Calculated properties

## AgRuF7 (space group P21/c)
r2SCAN+rVV10 results
modulus of rigidity (G): 10 GPa
modulus of elasticity in tension: 26 GPa

## rhombohedral Zr6CN3 (space group R3)
DFT-r2SCAN results
elongation ratio of the Wulff shape: 1.09
flatness of the Wulff construction: 1
average surface energy of the equilibrium crystal shape: 2.008 J m⁻²
nanoparticle formation energy (size 5 nm): -1.130 eV atom⁻¹
sphericity (Wulff construction): 0.95

## tetragonal S2O5F2 (space group P-42_1c)
r2SCAN+rVV10 results
lattice energy: 62.4 kJ/mol

## B1 ScSb
r2SCAN+rVV10, at 300 K with vibrations results
V(300 K) from r2SCAN with phonon contributions: 25.41 Å^3/atom
experiment: volume = 25.14 Å³/atom (diffraction)

## rhombohedral BaHf(BO3)2(0001) surface (space group R-3c)
r2SCAN+rVV10 results
ionization potential: 4.39 eV

## triclinic Cu2InAlSeS3 (space group P1), arsenic substitutional on selenium (As_Se)
r2SCAN, against HSE06's band edges results
acceptor ionization energy: 1.01 eV
min(E_T − E_V, E_C − E_T) for the deepest defect level: 0.86 eV

## Sc3ZrBN3 (space group Pm-3m)
DFT-r2SCAN results
modulus of rigidity (G): 137 GPa
modulus of elasticity in tension: 333 GPa

## monoclinic Cu16Fe8IrSi7Se32 (space group C2)
DFT-r2SCAN results
net magnetic moment μ: 0.00 μ_B/atom

## ErNiP (space group P63/mmc)
DFT-r2SCAN results
bulk elastic modulus: 138 GPa

## Y8MoSi7O28 (space group Cm)
r2SCAN0 results
calculated E_g: 4.49 eV

## rhombohedral NaCrSe2 (space group R-3m)
r2SCAN+rVV10 results
volume: 20.4 Å^3/atom
experiment: volume = 20.50 Å³/atom (300 K, diffraction)

## cubic BaSnO3
DFT-r2SCAN results
remark: no self-trapped carrier was found
self-trapping energy of the electron polaron: 0.00 eV